{"formula": "MgHgZn2Te4", "sg": "Cm, monoclinic", "xc": "AM05", "calculated band gap [eV]": 0.62}
{"formula": "Sc2Mn2RuSn", "sg": "C2/m, monoclinic", "xc": "HSE06", "calculated band gap [eV]": 0.00}
{"formula": "2H-SiC", "sg": "P63mc", "case": "+3% shear strain between [1-100] and [0001]", "observed": "unstrained SiC (2H, P63mc): band gap 3.3 eV", "xc": "HSE06", "calculated band gap [eV]": 3.17}
{"formula": "Y2SbTe", "sg": "P4/mmm, tetragonal", "xc": "HSE06", "calculated band gap [eV]": 0.00}
{"formula": "RbLaSeTe", "sg": "R3m, rhombohedral", "case": "keeping the CsLaSeTe lattice", "xc": "r²SCAN", "calculated band gap [eV]": 2.15}
{"formula": "MgScPdCu", "sg": "F-43m, cubic", "xc": "HSE12s", "calculated band gap [eV]": 0.00}
{"formula": "MgY2Cu", "sg": "P4mm, tetragonal", "xc": "N12", "calculated band gap [eV]": 0.00}
{"formula": "Cs2NaLiS2", "sg": "P-4m2, tetragonal", "xc": "r²SCAN", "calculated band gap [eV]": 3.04}
{"formula": "BaCaNi", "sg": "P21/m", "case": "-1% uniaxial strain along [100]", "xc": "r²SCAN", "calculated band gap [eV]": 0.00}
{"formula": "half-Heusler TiPtGe", "case": "(001) in-plane biaxial strain of -1.6%", "xc": "GW (G₀W₀@PBE)", "calculated band gap [eV]": 1.22}
{"formula": "Hf3S5Se", "sg": "R3, rhombohedral", "observed": "Hf3S5Se (alloy, P-3m1): band gap 1.73 eV (300 K, optical absorption edge)", "xc": "r2SCAN+D3(BJ)", "calculated band gap [eV]": 1.26}
{"formula": "TaNb3Se2", "sg": "P4mm", "xc": "HSE06+D3(BJ)", "calculated band gap [eV]": 0.00}
{"formula": "Ga3AlN4", "sg": "Cm, monoclinic", "observed": "Ga3AlN4 (alloy, P63mc): band gap 3.95 eV (film, 106 nm, 300 K, spectroscopic ellipsometry)", "xc": "HSE06", "calculated band gap [eV]": 1.64}
{"formula": "α-GeTe", "sg": "R3m, rhombohedral", "observed": "band gap 0.6 eV (distorted rock salt)", "xc": "GW (G₀W₀@r2SCAN)", "calculated band gap [eV]": 0.86}
{"formula": "InAu2Sb", "sg": "Pm", "case": "+1.5% uniaxial strain along [010], other dimensions held", "xc": "HSEsol+SOC", "remark": "doubtful: it relaxed to a cell whose proportions differ from the given one's by over 8%", "calculated band gap [eV]": 0.00}
{"formula": "Rb2PdF3Cl", "sg": "Amm2, orthorhombic", "xc": "optB88-vdW", "calculated band gap [eV]": 1.43}